Task: estimate the HSE06 result for tetragonal Y3AgAuIn (space group I4/mmm).
Answer: theoretical VBM–CBM gap 0.00 eV

Q: What does M06-2X give for tetragonal LiBa4CuC2O10 (space group I-42m) (under uniaxial strain of -0.75% in the [100] direction)?
A: The theoretical VBM–CBM gap is 6.18 eV.

Experimentally, Sr2TiO4 (I4/mmm) has a band gap of 3.52 eV (powder, 295 K, diffuse reflectance).
Q: What does evGW0@r2SCAN give for orthorhombic Sr2TiO4 (space group Pbam)?
A: The theoretical VBM–CBM gap is 5.01 eV.

Task: estimate the HSE06 result for rhombohedral Na2SrGeI6 (space group R3) (at the lattice parameters of Na2SrSnI6).
Answer: theoretical VBM–CBM gap 3.76 eV

Task: estimate the HSE06 result for RbTlPdF3Br (space group Pm) (-2% biaxial strain in the (001) plane).
Answer: theoretical VBM–CBM gap 2.83 eV

Task: estimate the HSE06 result for hexagonal TaNiAl (space group P-6m2).
Answer: theoretical VBM–CBM gap 0.00 eV

In experiments on unstrained GaS (P63/mmc), the band gap is 2.5 eV.
Q: What does r2SCAN+D3(BJ) give for 2H-GaS (+2.25% shear, axes [1-100] and [11-20])?
A: The theoretical VBM–CBM gap is 1.84 eV.

Task: estimate the HSE06+D3(BJ) result for MgS2O6 (space group R3).
Answer: theoretical VBM–CBM gap 6.92 eV

Experiment gives unstrained Al4C3 (R-3m) a band gap of 2.3 eV (single crystal, optical absorption).
Task: estimate the optB86b-vdW result for rhombohedral Al4C3 (space group R-3m) (-2% biaxial strain in the (10-10) plane).
Answer: theoretical VBM–CBM gap 1.14 eV

Task: estimate the TM result for Cr2MoVN4 (space group P3m1) (+1.6% biaxial strain in the (0001) plane).
Answer: theoretical VBM–CBM gap 0.00 eV

In experiments on SrBi2O6 (P-31m) at ambient pressure, the optical gap is 1.93 eV (diffuse reflectance).
Q: What does HSE06 give for trigonal SrBi2O6 (space group P-31m) (under 12 GPa pressure)?
A: The theoretical VBM–CBM gap is 3.00 eV.

Q: What does HSE06 give for LuSi2NbO8 (space group I-4m2)?
A: The theoretical VBM–CBM gap is 4.33 eV.

Task: estimate the HSE12 result for orthorhombic W3Zn2CdIn6 (space group Fmmm) (at the lattice parameters of W3Zn2CdAl6).
Answer: theoretical VBM–CBM gap 0.00 eV

Q: What does r2SCAN give for trigonal SnGe6C (space group P3m1) (under uniaxial strain of +2.25% in the [0001] direction)?
A: The theoretical VBM–CBM gap is 0.00 eV.

Q: What does r2SCAN+rVV10 give for K3MgZnBiO6 (space group C2)?
A: The theoretical VBM–CBM gap is 2.24 eV.

Q: What does HSE06 give for orthorhombic Nb5Ag (space group Cmmm) (under uniaxial strain of -3% in the [100] direction)?
A: The theoretical VBM–CBM gap is 0.00 eV.